1. PdFe3 [Fm-3m]: PBEsol mean atomic volume 12.4 Å³ per atom; vs observed: PdFe3 (Pm-3m): volume = 13.91 Å³/atom (diffraction)
2. Bi2PCl [P3m1]: LDA mean atomic volume 26.5 Å³ per atom
3. TaNbW₂Al₁₂ intermetallic [Pmmm]: PET-OMat-S (machine-learned potential) mean atomic volume 15.6 Å³ per atom
4. Li₃OCl [Pm3̄m]: LDA mean atomic volume 10.9 Å³ per atom
5. Cd₂WMoO₈ (cadmium tungsten molybdenum oxide) [P2]: PBE mean atomic volume 13.0 Å³ per atom
6. Ag₃AsS₃ [R3c]: PBEsol mean atomic volume 20.5 Å³ per atom; vs observed: volume = 20.98 Å³/atom (diffraction)
7. LiCl [P63/mmc]: WC mean atomic volume 17.3 Å³ per atom; vs observed: LiCl (Fm-3m): volume = 17.00 Å³/atom (diffraction)
8. HfTi3O8 [C2/m], +3.6% biaxial strain in the (001) plane: PBE mean atomic volume 11.5 Å³ per atom
9. Ga₅AlN₆ (gallium aluminum nitride) [P3m1]: SevenNet-0+D3(BJ) (machine-learned potential) mean atomic volume 11.3 Å³ per atom
10. cubic perovskite LaAlO₃, -1.5% (001) biaxial strain: PBEsol mean atomic volume 10.5 Å³ per atom; vs observed: unstrained LaAlO3 (Pm-3m): volume = 11.11 Å³/atom (diffraction)
11. WMo₂N₃ (tungsten molybdenum nitride) [Cmc2₁], P = 7.5 GPa: PET-MAD-S 1.6 (machine-learned potential) mean atomic volume 9.8 Å³ per atom
12. Pb₃PSb [Pmm2]: PBEsol mean atomic volume 33.8 Å³ per atom
13. In₅AlP₆ (indium aluminum phosphide) [Cm]: SevenNet-0 (machine-learned potential) mean atomic volume 25.4 Å³ per atom
14. WMo₃S₈ (tungsten molybdenum sulfide) [P6̄m2]: rev-vdW-DF2 mean atomic volume 17.9 Å³ per atom
15. In₅GaAl₂N₈ (indium gallium aluminum nitride) [Cm], -2.4% (001) biaxial strain: r²SCAN mean atomic volume 13.2 Å³ per atom
16. PrFe₂GaBi intermetallic [I4mm]: LDA mean atomic volume 18.5 Å³ per atom
17. Cd6S3Se2Te [P3m1]: Stillinger-Weber (force field) mean atomic volume 27.1 Å³ per atom
18. YCrO4 [I41/a]: PBE mean atomic volume 12.0 Å³ per atom; vs observed: YCrO4 (I41/amd): volume = 13.17 Å³/atom (diffraction)
19. AlB2-type ScB₂, -0.5% [11̄00] uniaxial strain: PBE mean atomic volume 10.0 Å³ per atom; vs observed: unstrained ScB2 (P6/mmm): volume = 10.08 Å³/atom (diffraction)
20. NbZr₂CGe₂ [I4̄m2]: PBEsol mean atomic volume 21.9 Å³ per atom
21. 24R-SiC, P = 3 GPa: LDA mean atomic volume 10.1 Å³ per atom; vs observed: SiC (24-layer polytype, R3m) at ambient pressure: volume = 10.37 Å³/atom (diffraction)
22. Ni2PAs [C2/m], at 2 GPa: MACE-MPA-0 (machine-learned potential) mean atomic volume 13.3 Å³ per atom
23. 8H-ZnS, +1% (101̄0) biaxial strain: Stillinger-Weber (force field) mean atomic volume 19.9 Å³ per atom; vs observed: unstrained ZnS (8-layer polytype, P63mc): volume = 19.71 Å³/atom (diffraction)
24. rutile-type RuO₂: r²SCAN+rVV10 mean atomic volume 10.4 Å³ per atom; vs observed: volume = 10.46 Å³/atom (diffraction)